DFT results

Q: What does r²SCAN give for Fe1 Sc3 Si3 [No. 12]?
A: The atomic volume is 17 Å3/atom.

Q: What does r²SCAN give for MoCoSi [Pnma]?
A: The atomic volume is 12 Å3/atom.

Task: estimate the r²SCAN result for B2 Ba2 O6 Zn1 [No. 12].
Answer: atomic volume 13 Å3/atom
In experiments on B2 Ba2 O6 Zn1 (Pca21), the volume is 15.12 Å³/atom (diffraction).

Task: estimate the r²SCAN result for Mn1 P1 Ta1 [No. 189].
Answer: atomic volume 13 Å3/atom

Task: estimate the r²SCAN result for Ag3 Ga1 In4 La2 [No. 115].
Answer: atomic volume 24 Å3/atom

Q: What does r²SCAN give for Er3 Ge3 Ru2 [No. 63]?
A: The atomic volume is 19 Å3/atom.

Task: estimate the r²SCAN result for Ge1 La2 Ni4 P3 [No. 99].
Answer: atomic volume 16 Å3/atom

Task: estimate the r²SCAN result for Cu1 Ni9 Si2 [No. 123].
Answer: atomic volume 11 Å3/atom

Q: What does r²SCAN give for Na5CoH8 [Cmmm]?
A: The atomic volume is 13 Å3/atom.

Q: What does r2SCAN+rVV10 give for Br4 Cd1 Cs2 [No. 14]?
A: The atomic volume is 39 Å3/atom.
Experimentally, Br4 Cd1 Cs2 (Pnma) has a volume of 40.60 Å³/atom (diffraction).

Task: estimate the r2SCAN+U result for Mg2 O6 Sn1 V1 [No. 1].
Answer: atomic volume 10 Å3/atom

Q: What does r2SCAN+rVV10 give for Br8 K3 Na1 Tl4 [No. 166]?
A: The atomic volume is 34 Å3/atom.

Q: What does r²SCAN give for Tl2HgPdF6 [Fm-3m]?
A: The atomic volume is 17 Å3/atom.

Task: estimate the r2SCAN+rVV10 result for C4H7AsO2S2 [No. 43].
Answer: atomic volume 10 Å3/atom
Experimentally, C4H7AsO2S2 (Fdd2) has a volume of 10.78 Å³/atom (122 K, diffraction).

Task: estimate the r²SCAN result for Ga2 Ir3 Sr1 [No. 191].
Answer: atomic volume 18 Å3/atom

Task: estimate the r2SCAN+rVV10 result for CsMgScSe3 [P21/m].
Answer: atomic volume 30 Å3/atom

Task: estimate the r2SCAN+rVV10 result for K3 Mn1 Te6 Zr2 [No. 12].
Answer: atomic volume 32 Å3/atom

Task: estimate the r²SCAN result for In3 Sn3 Y2 [No. 47].
Answer: atomic volume 25 Å3/atom

Q: What does r2SCAN+U give for Cd2PuO5 [Cmcm]?
A: The atomic volume is 16 Å3/atom.

Q: What does r²SCAN give for Ba1 Pd2 Si2 [No. 12]?
A: The atomic volume is 23 Å3/atom.

Q: What does r2SCAN+rVV10 give for Y2ZnSb [Amm2]?
A: The atomic volume is 25 Å3/atom.

Task: estimate the r²SCAN result for Ag1 Co1 H6 Na2 [No. 164].
Answer: atomic volume 11 Å3/atom

Q: What does r2SCAN+rVV10 give for Ni1 Sr2 [No. 12]?
A: The atomic volume is 37 Å3/atom.

Q: What does r2SCAN+rVV10 give for Cl10 Cs3 N1 Re2 [No. 139]?
A: The atomic volume is 30 Å3/atom.